We ran r2SCAN meta-GGA on C₉Sb₂Ti₁₀ (R3̄m) and found that its energy of formation is -0.90 eV per atom. We ran r2SCAN+rVV10 on As₂O₅ (P2₁/c) and found that its net moment is 0.00 μB per atom. When F₂Nb₄O₁₂Sr₃ (C2/c) is calculated with r2SCAN meta-GGA, the energy of formation is -3.27 eV per atom. When AgHgO₄V (Pnma) is calculated with r2SCAN meta-GGA, the volume is 14.2 Å³ per atom. When AgHgO4V (C2) is measured, the volume is 14.04 Å³/atom (293 K, diffraction).